Simulation summary

We ran r2SCAN+D3 on half-Heusler ErPdBi and found that its formation energy is -1.05 eV/atom.
When monoclinic CrP4 (chromium tetraphosphide) [#15] is calculated with optB86b-vdW, the formation energy is -0.33 eV/atom.
We ran LDA on monoclinic CeWO4Cl [#7] and found that its formation energy is -2.83 eV/atom.
We ran LDA on dimorphite (tetraarsenic trisulfide) and found that its formation energy is -0.06 eV/atom.
When monoclinic ZrS3 (zirconium trisulphide) [#11] is calculated with GGA-PBEsol, the formation energy is -1.30 eV/atom. When ZrS3 (P21/m) is measured, the formation enthalpy is -1.606 eV/atom (powder, assessed value from Chemical Thermodynamics of Zirconium).
We ran HSEsol on orthorhombic KFeO2 (potassium monoferrite) [#61] and found that its formation energy is -1.81 eV/atom. When it is measured, the formation enthalpy is -691 kJ/mol (298 K, thermochemical tables).
When antifluorite disodium telluride is calculated with PBE+D3, the formation energy is -0.93 eV/atom. In experiments on Na2Te (Fm-3m), the formation enthalpy is -349.4 kJ/mol, or -1.207 eV/atom (298 K).
When tetragonal SrO2 (strontium dioxide) [#139] is calculated with r²SCAN, the formation energy is -2.09 eV/atom. Experiment gives it a formation enthalpy of -633.5 kJ/mol (tetragonal, 298 K).